DFT results

Au2InBi (Pmmm) by DFT-HSE06 → ΔEf -0.03 eV/atom
Ti-Fe-Ir-Rh compound Ti8Fe6IrRh (I4/mmm, tetragonal) by DFT (LDA) → calculated band gap Eg 0.00 eV
In6BSb7 (R3, rhombohedral) by PBEsol+D3(BJ) (remark: doubtful: it includes the strain energy of another functional's geometry) → ΔEf 0.11 eV/atom
HfZrSn2Se8 (hafnium zirconium tin selenide) (P-1, triclinic) by rVV10 → V/N 27.1 A^3/atom
BaMg2P2O8 (P-3, trigonal), -2% biaxial strain in the (0001) plane by DFT-PBEsol → calculated band gap Eg 4.98 eV
Ba-Na-Ta-Ir compound Ba3NaTa4Ir4 (I4mm, tetragonal) by DFT-r2SCAN → ΔEf -0.34 eV/atom
Ta4SiC5 (R3m, rhombohedral) by r2SCAN+rVV10 → ΔEf 0.39 eV/atom
Ge7C (Pmm2) by DFT-HSE06 (remark: doubtful: it includes the strain energy of another functional's geometry) → ΔEf 0.29 eV/atom
Co-Ga compound Co4Ga (I4/m, tetragonal), -3.6% biaxial strain in the (001) plane by DFT-r2SCAN → average DOS within approximately ±0.2 eV of the Fermi level 0.646 states/eV per atom, spin polarization ratio near the Fermi energy -53.77 %, largest local spin magnetic moment μ_spin 1.748 Bohr magnetons
Sn2BiSbTe5 (Cmc21) by DFT-HSE06 → calculated smallest direct gap 0.614 eV
InAlPAs (Pmm2, orthorhombic) by DFT-PBEsol → distance from In to its farthest first-shell neighbor 2.601 Å
W4CuAgGa2 (Pm) by AM05 → calculated band gap Eg 0.00 eV
SnGeC4 (P-3m1) by DFT-r2SCAN → average DOS within approximately ±0.4 eV of the Fermi level 0.135 states/eV per atom
Mn-Ni-Cu compound MnNi5Cu6 (Immm, orthorhombic) by DFT-PBEsol → average DOS within approximately ±0.4 eV of the Fermi level 1.015 states/eV per atom, spin polarization ratio near the Fermi energy -12.16 %, Voigt–Reuss–Hill shear modulus 69.75 GPa, E_Hill 186.2 GPa, largest local spin magnetic moment μ_spin 3.377 Bohr magnetons, VRH Poisson's ratio 0.335
LaAu2Si2 (lanthanum gold silicide) (P4/nmm, tetragonal) by BEEF-vdW → V/N 20.3 A^3/atom; vs lab value: LaAu2Si2 (I4/mmm): volume 19.15 Å³/atom (diffraction)
La-Zn compound LaZn2 (Imma, orthorhombic) by AM05 → calculated band gap Eg 0.00 eV
MgZn3S3Te (P3m1, trigonal) by DFT-HSE06 → calculated band gap Eg 1.32 eV
Cu-Ni-Pt compound CuNiPt2 (P-1, triclinic) by DFT-r2SCAN → calculated band gap Eg 0.00 eV
PbSrPBr (R3m, rhombohedral) by N12 → bulk elastic modulus 21 GPa
NbWMoTe6 (niobium tungsten molybdenum telluride) (P3m1, trigonal) by r2SCAN+rVV10 → bulk elastic modulus 39 GPa
SrCrF4 (strontium chromium fluoride) (I4/mcm, tetragonal), spins alternating (101) planes by PBEsol+SOC (remark: doubtful: it includes the strain energy of another functional's geometry) → total energy with respect to the ferromagnetically initialized calculation -3.58 meV per Cr atom
B20 MnSi by DFT-PBEsol → V/N 11.2 A^3/atom; vs lab value: volume 11.82 Å³/atom (diffraction)
BiSc3O6 (bismuth scandium oxide) (R-3, rhombohedral), on the lattice of YSc3O6 by DFT-PBEsol → energy at which optical absorption first reaches 10 per micrometre 3.851 eV, 589 nm reflectivity 17.78 %, n(589 nm) 2.458, extinction coefficient k at 589 nm 0.000, n(193 nm) 2.275, extinction coefficient k at 193 nm 1.608
CrBiS2 (chromium bismuth sulfide) (C2/m, monoclinic) by DFT-r2SCAN → ρ 6.164 g/cc, average nearest-neighbor distance 2.502 Å, length of lattice vector a 6.095 Å, unit cell dimension b 3.518 Å, c 8.419 Å, interaxial angle β in the conventional cell 104.0 deg